At the r2SCAN+rVV10 level, NiTiTe4 in P2/c shows a cell volume per atom of 26 Å^3/atom.
According to r2SCAN meta-GGA, ReMn3Al2Ge2 in P-4m2 has a cell volume per atom of 14 Å^3/atom.
According to r2SCAN meta-GGA, Hf2VAu in P4/nmm has a cell volume per atom of 19 Å^3/atom.
According to r2SCAN meta-GGA, Zr2CrAg in P4/nmm has a cell volume per atom of 19 Å^3/atom.
At the HSE06 hybrid DFT level, MgCd2ZnSi4As8 in P-4 shows a cell volume per atom of 23 Å^3/atom.
According to r2SCAN+rVV10, ZrAu2AsP in Pmmn has a cell volume per atom of 18 Å^3/atom.
At the r2SCAN+rVV10 level, GaSn4Sb in P63mc shows a cell volume per atom of 33 Å^3/atom.
According to r2SCAN meta-GGA, SnGe5Si in P-1 has a cell volume per atom of 24 Å^3/atom.
According to r2SCAN meta-GGA, Li3Te2 in C2 has a cell volume per atom of 24 Å^3/atom.
At the r2SCAN meta-GGA level, shandite Ni3Pb2S2 shows a cell volume per atom of 18 Å^3/atom. In experiments on it, the volume is 17.51 Å³/atom (diffraction).
According to r2SCAN meta-GGA, Au2Ga2SiO4 in R-3 has a cell volume per atom of 17 Å^3/atom.
According to r2SCAN meta-GGA, Mn2Co3 in R-3m has a cell volume per atom of 12 Å^3/atom.
At the r2SCAN meta-GGA level, KBe4P3 in P4/mmm shows a cell volume per atom of 16 Å^3/atom.
At the r2SCAN meta-GGA level, Ag2TaSbO6 in Imma shows a cell volume per atom of 14 Å^3/atom.
According to r2SCAN+rVV10, ZnGaPO in P21 has a cell volume per atom of 16 Å^3/atom.
At the DFT (PBEsol) level, W19MoSi4 in P4/mmm shows a cell volume per atom of 15 Å^3/atom.
According to HSE06 hybrid DFT, Lu2Sc6AlN9 in R-3 has a cell volume per atom of 12 Å^3/atom.
According to r2SCAN+rVV10, LiScCrAs2 in Pnma has a cell volume per atom of 18 Å^3/atom.
At the r2SCAN meta-GGA level, CsKSe in Pnma shows a cell volume per atom of 39 Å^3/atom.
According to r2SCAN meta-GGA, FeRuO4 in P21/c has a cell volume per atom of 10 Å^3/atom.
According to DFT (PBEsol), MgV2B6 in P63/mmc has a cell volume per atom of 8 Å^3/atom.
According to r2SCAN+U, Na11Cu7O12 in Cm has a cell volume per atom of 12 Å^3/atom.
At the r2SCAN+rVV10 level, AgSn2Bi3 in P-3m1 shows a cell volume per atom of 29 Å^3/atom.
At the r2SCAN meta-GGA level, MgTi3O6 in R3 shows a cell volume per atom of 10 Å^3/atom.
At the r2SCAN+U level, Cu4VO4 in P21/m shows a cell volume per atom of 11 Å^3/atom.
At the r2SCAN+rVV10 level, Bi2CoTe5 in P-3m1 shows a cell volume per atom of 30 Å^3/atom.
According to r2SCAN meta-GGA, PdZnP2 in Pca21 has a cell volume per atom of 16 Å^3/atom.
According to r2SCAN meta-GGA, Y2Ti2O7 in P21 has a cell volume per atom of 12 Å^3/atom. Experimentally, Y2Ti2O7 (Fd-3m) has a volume of 11.70 Å³/atom (293 K, diffraction).
At the r2SCAN meta-GGA level, Ti5Si3C in P63/mcm shows a cell volume per atom of 14 Å^3/atom.
According to r2SCAN+rVV10, LaSc2NbS6 in R-3m has a cell volume per atom of 21 Å^3/atom.
At the r2SCAN+rVV10 level, BiMoSbSe5 in P1 shows a cell volume per atom of 27 Å^3/atom.
At the r2SCAN meta-GGA level, MnCo2Pt in Fm-3m shows a cell volume per atom of 13 Å^3/atom.